r²SCAN predicts that YO [P-3m1] has a volume per atom of 19 Å³/atom. r2SCAN+rVV10 gives Cs2HfI4Br2 [Imm2] a volume per atom of 41 Å³/atom. Experiment gives NbNi3 (Pmmn) a volume of 12.32 Å³/atom (diffraction). r²SCAN predicts that NbNi$_{3}$ [P6$_{3}$/mmc] has a volume per atom of 12 Å³/atom. r²SCAN gives Na$_{13}$Nb$_{4}$O$_{17}$ [P$\bar{1}$] a volume per atom of 12 Å³/atom. r2SCAN+D4 predicts that Cd(NH3)2F2 [C2] has a volume per atom of 8 Å³/atom. r²SCAN gives Ti$_{2}$TcAl [Pmma] a volume per atom of 15 Å³/atom. HSE06 gives La$_{8}$YGa$_{7}$O$_{24}$ [R$\bar{3}$] a volume per atom of 12 Å³/atom. r²SCAN predicts that Fe$_{7}$Ni$_{8}$Ge$_{8}$ [F$\bar{4}$3m] has a volume per atom of 14 Å³/atom. r2SCAN+U predicts that perovskite thallium manganese fluoride has a volume per atom of 15 Å³/atom. r²SCAN predicts that ZrSiAs [P4/nmm] has a volume per atom of 18 Å³/atom. r2SCAN+rVV10 gives RbMoO$_{3}$ [Pm$\bar{3}$m] a volume per atom of 12 Å³/atom. HSE06 predicts that RbBiO3 [R-3] has a volume per atom of 18 Å³/atom. r2SCAN+rVV10 predicts that Ta$_{3}$Se$_{2}$ [I4/mmm] has a volume per atom of 19 Å³/atom. r2SCAN+rVV10 predicts that Cs$_{2}$CaZnCl$_{6}$ [Fm$\bar{3}$m] has a volume per atom of 27 Å³/atom. r²SCAN predicts that B2Se3 [Cc] has a volume per atom of 17 Å³/atom. r2SCAN+rVV10 gives Bi$_{2}$Zn$_{13}$SnO$_{8}$F$_{24}$ [P2/m] a volume per atom of 12 Å³/atom. r2SCAN+rVV10 predicts that PtSbSiS$_{4}$Br$_{3}$ [P$\bar{1}$] has a volume per atom of 26 Å³/atom. r²SCAN predicts that Zn3N2 [P-3m1] has a volume per atom of 13 Å³/atom. r2SCAN+rVV10 gives Ga$_{7}$Se$_{10}$ [I$\bar{4}$] a volume per atom of 25 Å³/atom. r²SCAN predicts that CaRu$_{2}$B$_{2}$ [Fddd] has a volume per atom of 14 Å³/atom. r2SCAN+U+rVV10 gives Tl2La2Ti3O10 [I4/mmm] a volume per atom of 14 Å³/atom. r²SCAN gives Mg3Ti13C8 [Pm-3m] a volume per atom of 13 Å³/atom. r2SCAN+rVV10 predicts that Pt$_{4}$Br$_{5}$F$_{11}$ [P1] has a volume per atom of 18 Å³/atom. r2SCAN+rVV10 predicts that MgAl$_{2}$Se$_{4}$ [I$\bar{4}$] has a volume per atom of 25 Å³/atom. r²SCAN gives Cs$_{3}$Co$_{2}$NbN$_{4}$ [P$\bar{1}$] a volume per atom of 23 Å³/atom. r2SCANh gives La$_{8}$Ta$_{7}$PO$_{32}$ [P1] a volume per atom of 13 Å³/atom. r²SCAN predicts that Sc$_{4}$SeS$_{4}$ [P$\bar{1}$] has a volume per atom of 20 Å³/atom. r²SCAN predicts that Co$_{6}$Zn$_{2}$CN [P4/mmm] has a volume per atom of 10 Å³/atom. r²SCAN predicts that Sc8ThN9 [I4/mmm] has a volume per atom of 12 Å³/atom. r²SCAN predicts that W$_{3}$B$_{2}$C$_{2}$ [P$\bar{6}$m2] has a volume per atom of 10 Å³/atom. r²SCAN gives Cs$_{2}$KB$_{6}$O$_{10}$Br [Cm] a volume per atom of 14 Å³/atom. r²SCAN predicts that Ba$_{2}$WMoO$_{8}$ [I$\bar{4}$] has a volume per atom of 17 Å³/atom.